{"compound": "monoclinic SbAs3Te6", "space_group": "#11", "method": "r2SCAN+rVV10", "compression modulus [GPa]": 25}
{"compound": "monoclinic Ni3Bi4", "space_group": "#12", "method": "DFT-r2SCAN", "compression modulus [GPa]": 75}
{"compound": "orthorhombic Sr2NiPtIn4", "space_group": "#38", "method": "DFT-r2SCAN", "compression modulus [GPa]": 55}
{"compound": "orthorhombic CaScNi2Al4", "space_group": "#38", "method": "DFT-r2SCAN", "compression modulus [GPa]": 88}
{"compound": "monoclinic NaCSO3Cl3·H2O", "space_group": "#14", "method": "r2SCAN+rVV10", "compression modulus [GPa]": 18}
{"compound": "orthorhombic NbVCr", "space_group": "#74", "method": "DFT-r2SCAN", "compression modulus [GPa]": 200}
{"compound": "CaMn2Bi2", "space_group": "P-3m1", "experiment": "bulk modulus = 38.6 GPa (trigonal La2O3-type, single crystal, 296 K, single-crystal XRD compression curve)", "method": "r2SCAN+rVV10", "compression modulus [GPa]": 44}
{"compound": "cubic Rh7Te", "space_group": "#225", "method": "DFT-r2SCAN", "compression modulus [GPa]": 249}
{"compound": "orthorhombic La2IrZn", "space_group": "#38", "method": "DFT-r2SCAN", "compression modulus [GPa]": 53}
{"compound": "tetragonal YPt2CuAl", "space_group": "#119", "method": "DFT-r2SCAN", "compression modulus [GPa]": 137}
{"compound": "hexagonal Ba2Au2AsP", "space_group": "#187", "method": "r2SCAN+rVV10", "compression modulus [GPa]": 64}
{"compound": "cubic ScFeCo4", "space_group": "#216", "method": "DFT-r2SCAN", "compression modulus [GPa]": 166}
{"compound": "Dy2Tl", "space_group": "Pmmn", "method": "DFT-r2SCAN", "compression modulus [GPa]": 59}
{"compound": "elpasolite K2NaCrF6", "method": "r2SCAN+U", "compression modulus [GPa]": 52}
{"compound": "orthorhombic Y3MgZn", "space_group": "#63", "method": "DFT-r2SCAN", "compression modulus [GPa]": 49}
{"compound": "cubic MnFeRuGe", "space_group": "#216", "method": "DFT-r2SCAN", "compression modulus [GPa]": 161}
{"compound": "hexagonal Mg14SnSb", "space_group": "#187", "method": "DFT-r2SCAN", "compression modulus [GPa]": 43}
{"compound": "orthorhombic FeIr3", "space_group": "#65", "method": "DFT-r2SCAN", "compression modulus [GPa]": 313}
{"compound": "orthorhombic UCrB4", "space_group": "#55", "method": "DFT-r2SCAN", "compression modulus [GPa]": 223}
{"compound": "orthorhombic CuAl", "space_group": "#59", "method": "DFT-r2SCAN", "compression modulus [GPa]": 127}
{"compound": "Na3Cu(NO3)(P2O7)·3H2O", "space_group": "P21/m", "method": "DFT-r2SCAN", "compression modulus [GPa]": 33}
{"compound": "orthorhombic Cr2ZrTaO8", "space_group": "#65", "method": "r2SCAN+U", "compression modulus [GPa]": 227}
{"compound": "La4PtSe2S", "space_group": "P2/m", "method": "r2SCAN+rVV10", "compression modulus [GPa]": 73}
{"compound": "tetragonal Sc4AsSe3", "space_group": "#139", "method": "DFT-r2SCAN", "compression modulus [GPa]": 88}